{"compound": "anhydrous magnesium chloride", "space_group": "P4₂/mnm", "method": "r2SCAN", "remark": "without LO-TO splitting", "ω_max(Γ) [1/cm]": 319}
{"compound": "ordered In₀.₇₅Ga₀.₂₅P₀.₇₅Sb₀.₂₅", "space_group": "Pm", "method": "PET-MAD-S 1.6 (machine-learned potential)", "lowest ω_opt(Γ) (< 0 if imaginary) [1/cm]": 39.73}
{"compound": "PbSn4Te5", "space_group": "R-3m", "method": "HSE06", "calculated band gap Eg [eV]": 0.4}
{"compound": "lithium ruthenium fluoride LiRuF₆", "space_group": "P312", "system": "(0001)-plane biaxial strain: +2.4%", "method": "HSE06", "cell length a [angstrom]": 5.072, "c lattice constant [angstrom]": 4.615, "ρ_calc [g/cm^3]": 3.585, "mean nearest-neighbour (NN) spacing [angstrom]": 1.891, "shortest Ru–neighbor distance in the first coordination shell [angstrom]": 1.857, "longest Ru bond length in the first coordination shell [angstrom]": 1.857}
{"compound": "ordered In₀.₂₅Al₀.₇₅As₀.₂₅P₀.₇₅", "space_group": "R3m", "method": "PET-OMAD-S (machine-learned potential)", "formation enthalpy [eV atom⁻¹]": -0.4}
{"compound": "3R-MoSSe", "space_group": "R3m", "system": "-1.5% biaxial strain in the (0001) plane", "method": "rev-vdW-DF2", "total energy per atom referenced to zero strain [meV atom⁻¹]": 6.818, "mean in-plane normal stress in the tension-positive convention [GPa]": -3.767}
{"compound": "GaAl₄BAs₆", "space_group": "Cm", "method": "PET-OMat-S+D3(BJ) (machine-learned potential)", "formation enthalpy [eV atom⁻¹]": -0.2}
{"compound": "Ti-Cu compound Ti₃Cu₄", "space_group": "I4/mmm", "system": "uniaxial strain ε = +0.5% along [001]", "method": "HSE06", "calculated band gap Eg [eV]": 0.0}
{"compound": "NaLiGeF6", "space_group": "P312", "method": "PBEsol", "bulk modulus B0 [GPa]": 34}
{"compound": "rubidium yttrium oxide RbYO₂", "space_group": "P6₃/mmc", "method": "r2SCAN", "remark": "doubtful", "reciprocal of the direction-averaged inverse hole effective mass [m₀]": 1.579}
{"compound": "brookite titanium(IV) oxide", "space_group": "Pbca", "method": "HSE06", "calculated Eg^dir [eV]": 3.876, "measured": "band gap 3.0 eV (brookite)"}
{"compound": "yttrium iridium silicide Y₂IrSi", "space_group": "Amm2", "system": "uniaxial strain ε = +1% along [001]", "method": "r2SCAN", "remark": "without LO-TO splitting", "ω_max(Γ) [1/cm]": 327}
{"compound": "body-centered tetragonal indium metal", "system": "(100)-plane biaxial strain: +1.5%", "method": "HSE06", "calculated band gap Eg [eV]": 0.0, "measured": "unstrained In (I4/mmm): band gap 0 eV (a metal, no gap)"}
{"compound": "IrO2", "space_group": "P42/mnm", "system": "+3% uniaxial strain along [001]", "method": "r2SCAN", "near-Fermi-level density of states (DOS, window half-width ≈ 0.2 eV) [states/eV per atom]": 0.479, "direction-averaged Drude plasma frequency [eV]": 3.856, "in-plane Drude plasma frequency [eV]": 4.133, "ωp ∥ c [eV]": 3.232, "orientation-averaged ρλ product [10⁻¹⁶ Ω m²]": 12.10, "basal-plane ρλ [10⁻¹⁶ Ω m²]": 10.94}
{"compound": "titanium manganese rhodium germanide TiMnRhGe", "space_group": "F-43m", "method": "HISS", "mean atomic volume [Å³/atom]": 13}
{"compound": "CrFePd8Au2", "space_group": "Fmmm", "method": "PBEsol", "remark": "not the ground state", "formation enthalpy [eV atom⁻¹]": 0.0}
{"compound": "BaPt2As", "space_group": "I-42d", "system": "at 1.5 GPa", "method": "PBEsol", "mean atomic volume [Å³/atom]": 27}
{"compound": "hafnium ruthenium arsenide HfRu₂As₂", "space_group": "I4/mmm", "method": "MS-PBEl", "calculated band gap Eg [eV]": 0.0}
{"compound": "copper hafnium nitride CuHf₃N₄", "space_group": "Pm-3m", "method": "PBEsol", "remark": "without LO-TO splitting", "ω_max(Γ) [1/cm]": 557}
{"compound": "B₃N₂P", "space_group": "I-4m2", "method": "GFN1-xTB (tight binding)", "mean atomic volume [Å³/atom]": 8}
{"compound": "RuPdAlGa", "space_group": "Pmmm", "method": "HSE06", "calculated band gap Eg [eV]": 0.0}
{"compound": "In2Ga3AlN6", "space_group": "P3m1", "method": "r2SCAN", "electron effective mass m* [m₀]": 0.15}
{"compound": "SnGeSi", "space_group": "P3m1", "system": "+1% biaxial strain in the (0001) plane", "method": "r2SCAN", "near-Fermi-level density of states (DOS, window half-width ≈ 0.2 eV) [states/eV per atom]": 0.029, "total energy per atom referenced to zero strain [meV atom⁻¹]": 2.358, "mean in-plane normal stress in the tension-positive convention [GPa]": 1.433}
{"compound": "copper mercury aluminum sulfide CuHg₂AlS₄", "space_group": "I-42m", "method": "HSE06", "lowest ω_opt(Γ) (< 0 if imaginary) [1/cm]": 41.09}
{"compound": "vacancy-ordered double perovskite Cs2PtBr6", "space_group": "Fm-3m", "method": "PBEsol", "mean atomic volume [Å³/atom]": 33}
{"compound": "barium gold germanide BaAuGe₂", "space_group": "R-3m", "method": "MS2", "mean atomic volume [Å³/atom]": 24}
{"compound": "Sc-Co-Zn-In compound Sc₃Co₆ZnIn₂", "space_group": "C2/m", "method": "r²SCAN+rVV10", "calculated band gap Eg [eV]": 0.0}
{"compound": "MgZn2O3", "space_group": "Imm2", "method": "optB88-vdW", "mean atomic volume [Å³/atom]": 12}
{"compound": "B2 MnZn", "space_group": "Pm-3m", "system": "constrained to the MnAl lattice", "method": "HSE06", "remark": "without LO-TO splitting", "ω_max(Γ) [1/cm]": 216}
{"compound": "BaSrRhNiO₆", "space_group": "F-43m", "method": "rMGGAC", "near-Fermi-level density of states (DOS, window half-width ≈ 0.2 eV) [states/eV per atom]": 0.246, "near-EF spin polarization [%]": -61.26, "maximum atom-resolved spin moment [Bohr magnetons]": 1.726}
{"compound": "Cs2LaAgI6", "space_group": "P-3m1", "method": "optB88-vdW", "calculated Eg^dir [eV]": 2.413}
{"compound": "ordered Ta₁.₅Nb₀.₅Mo", "space_group": "P4/mmm", "method": "HISS", "mean atomic volume [Å³/atom]": 17}